Computed values

| Formula | Space group | System | Method | Remark | Result | experimental value |
|---|---|---|---|---|---|---|
| Ga2SeTe2 | Cm | - | rSCAN | - | theoretical largest energy gap near the Fermi level 1.448 eV; theoretical ε(lowest unoccupied) − ε(highest occupied) 1.448 eV | Ga2SeTe2 (defect zincblende, vacancies without long-range order, F-43m): band gap 1.27 eV (optical transmission and reflectance) |
| Sr3Sc2Cu2O5Se2 | I4/mmm | - | GW (G0W0@PBEsol) | - | theoretical largest energy gap near the Fermi level 2.498 eV; theoretical ε(lowest unoccupied) − ε(highest occupied) 2.498 eV | band gap 2.9 eV |
| BaAg₂TiF₈ | P2/m, monoclinic | - | HSE | - | theoretical largest energy gap near the Fermi level 4.115 eV; theoretical ε(lowest unoccupied) − ε(highest occupied) 4.115 eV | - |
| RbKAuSb | Amm2, orthorhombic | Ni_Au center, 1 in every 8 substituted | r²SCAN | - | theoretical largest energy gap near the Fermi level 0.650 eV; theoretical ε(lowest unoccupied) − ε(highest occupied) 0.650 eV | - |
| Fr₂LuAgBr₆ | I4/mmm, tetragonal | S_Br center, 1 in every 18 substituted | GGA-PBEsol | - | theoretical largest energy gap near the Fermi level 2.556 eV; theoretical ε(lowest unoccupied) − ε(highest occupied) 0.000 eV | - |
| SbSeCl | P6₃mc, hexagonal | Te_Se center, 1 in every 18 substituted | HSE06+D3(BJ) | - | theoretical largest energy gap near the Fermi level 1.347 eV; theoretical ε(lowest unoccupied) − ε(highest occupied) 1.347 eV | - |
| CdPdPt2O6 | Cmmm | Hg substituting for Cd, 1 in 4 | HSE | - | theoretical largest energy gap near the Fermi level 1.952 eV; theoretical ε(lowest unoccupied) − ε(highest occupied) 1.952 eV | - |
| Na2InRhO4 | P2/m | - | HSE | - | theoretical largest energy gap near the Fermi level 3.047 eV; theoretical ε(lowest unoccupied) − ε(highest occupied) 3.047 eV | - |
| IrAsTe | P2₁3, cubic | neutral Ir_Te center, 48 atoms per supercell | HSE | - | theoretical largest energy gap near the Fermi level 0.729 eV; theoretical ε(lowest unoccupied) − ε(highest occupied) 0.627 eV; total spin magnetic moment of the cell 1 μB; maximum atom-resolved spin moment 0.672 μB | - |
| chalcopyrite silver aluminium diselenide | I4̄2d, tetragonal | vanadium substituting for silver, x_V = 10% | HSE | - | theoretical largest energy gap near the Fermi level 0.981 eV; theoretical ε(lowest unoccupied) − ε(highest occupied) 0.520 eV; total spin magnetic moment of the cell 4 μB; maximum atom-resolved spin moment 3.080 μB | undoped AgAlSe2 (chalcopyrite, I-42d): band gap 2.55 eV |
| CdHg₃SeTe₃ | Amm2, orthorhombic | Cu_Hg center (next to 1 Se and 3 Te), 1 in every 12 substituted | HSE | - | theoretical largest energy gap near the Fermi level 0.216 eV; theoretical ε(lowest unoccupied) − ε(highest occupied) 0.000 eV | - |
| Ga₅AlN₅P | Cm, monoclinic | neutral P_N center (site 5 of 5), 36 atoms per supercell | GW (G0W0@r2SCAN) | - | theoretical largest energy gap near the Fermi level 1.381 eV; theoretical ε(lowest unoccupied) − ε(highest occupied) 1.381 eV | - |
| KGaSe2 | C2/c | S substituting for Se, 1 in 16 | DD-PBE0 | - | theoretical largest energy gap near the Fermi level 4.072 eV; theoretical ε(lowest unoccupied) − ε(highest occupied) 4.072 eV | - |
| Ca₂SnO₄ (dicalcium stannate) | Imma, orthorhombic | In_Sn center, 1 in every 4 substituted | HSE | - | theoretical largest energy gap near the Fermi level 3.275 eV; theoretical ε(lowest unoccupied) − ε(highest occupied) 0.323 eV; total spin magnetic moment of the cell 1 μB; maximum atom-resolved spin moment 0.271 μB | undoped Ca2SnO4 (Pbam): band gap 5.05 eV |
| Cs₂VF₄ | I4/mmm, tetragonal | O_F center (next to 1 V), 1 in every 20 substituted | HSE | not the ground state; doubtful | theoretical largest energy gap near the Fermi level 2.514 eV | - |
| Zn₄S₃Te | Amm2, orthorhombic | Se_Te center, 1 in every 4 substituted | HSE | - | theoretical largest energy gap near the Fermi level 1.994 eV; theoretical ε(lowest unoccupied) − ε(highest occupied) 1.994 eV | - |
| HfZrSn2S8 | C2/m | As substituting for S (next to 1 Hf, 1 Sn and 1 Zr), 1 in 32 | DSH | - | theoretical largest energy gap near the Fermi level 1.061 eV; theoretical ε(lowest unoccupied) − ε(highest occupied) 1.061 eV; total spin magnetic moment of the cell 1 μB; maximum atom-resolved spin moment 0.350 μB | - |
| CsTaP₂O₈ | C2/m, monoclinic | Ge_P center, 1 in every 6 substituted | DD-RSH-CAM | doubtful | theoretical largest energy gap near the Fermi level 6.125 eV | - |
| MgCd₃Po₄ | I4̄2m, tetragonal | Ag_Mg center, 1 in every 4 substituted | HSE | - | theoretical largest energy gap near the Fermi level 0.221 eV; maximum atom-resolved spin moment 0.050 μB | - |
| SrCa2N2 | P-3m1 | P substituting for N, 1 in 12 | DD-r2SCANH | - | theoretical largest energy gap near the Fermi level 3.128 eV; theoretical ε(lowest unoccupied) − ε(highest occupied) 3.128 eV | - |
| FeTeO₃F | P2₁/c, monoclinic | neutral V_O center (site 3 of 3), 48 atoms per supercell | HSE12 | not the ground state; doubtful | theoretical largest energy gap near the Fermi level 1.424 eV | - |
| Ba3SiO5 | I4/mcm | Na substituting for Si, 1 in 4 | GGA-PBEsol | - | theoretical largest energy gap near the Fermi level 3.460 eV; theoretical ε(lowest unoccupied) − ε(highest occupied) 0.000 eV | - |
| MgHgSe₂ | P1, triclinic | Li_Hg center (site 1 of 2), 1 in every 8 substituted | BLYP | - | theoretical largest energy gap near the Fermi level 1.142 eV; theoretical ε(lowest unoccupied) − ε(highest occupied) 0.000 eV | - |
| Cs₂HfF₄Cl₂ | C2/m, monoclinic | neutral V_Cl center, 36 atoms per supercell | evGW0@r2SCAN | - | theoretical largest energy gap near the Fermi level 4.699 eV; theoretical ε(lowest unoccupied) − ε(highest occupied) 3.643 eV | - |
| ilmenite-type LiNbO3 | R-3 | Ge substituting for Li, 1 in 8 | B3LYP | - | theoretical largest energy gap near the Fermi level 2.704 eV; theoretical ε(lowest unoccupied) − ε(highest occupied) 0.000 eV; total spin magnetic moment of the cell 1 μB; maximum atom-resolved spin moment 0.133 μB | undoped LiNbO3 (R3c): band gap 3.76 eV (powder, diffuse reflectance) |
| Ba₂La₂CoTe₂O₁₂ | R3̄, rhombohedral | neutral V_O center (next to 1 Te), 38 atoms per supercell | HISS | - | theoretical largest energy gap near the Fermi level 3.557 eV; theoretical ε(lowest unoccupied) − ε(highest occupied) 3.557 eV; total spin magnetic moment of the cell 6 μB; maximum atom-resolved spin moment 2.721 μB | - |
| In₃Al₂AsSb₄ | C2, monoclinic | - | HSE | - | theoretical largest energy gap near the Fermi level 0.972 eV; theoretical ε(lowest unoccupied) − ε(highest occupied) 0.972 eV | - |
| Ga₂S₂Te | I4₁md, tetragonal | Se_Ga center, 1 in every 12 substituted | DD-r2SCANH | - | theoretical largest energy gap near the Fermi level 1.576 eV; theoretical ε(lowest unoccupied) − ε(highest occupied) 1.035 eV; total spin magnetic moment of the cell 1 μB; maximum atom-resolved spin moment 0.308 μB | - |
| CaBi2HfO6 | R3 | Sb substituting for Bi (site 2 of 2), 1 in 6 | HSEsol | - | theoretical largest energy gap near the Fermi level 3.953 eV; theoretical ε(lowest unoccupied) − ε(highest occupied) 3.953 eV | - |
| Ga3AlP2As2 | Cmm2 | Ge substituting for P, 1 in 8 | GGA-PBEsol | - | theoretical largest energy gap near the Fermi level 0.960 eV; theoretical ε(lowest unoccupied) − ε(highest occupied) 0.000 eV | - |
| Fr₂PtH₂ | I4/mmm, tetragonal | Rh_Pt center, 1 in every 5 substituted | HSE | doubtful | theoretical largest energy gap near the Fermi level 1.250 eV | - |
| Pb₇SnSe₈ | P1̄, triclinic | - | rev-vdW-DF2 | - | theoretical largest energy gap near the Fermi level 0.351 eV; theoretical ε(lowest unoccupied) − ε(highest occupied) 0.351 eV | - |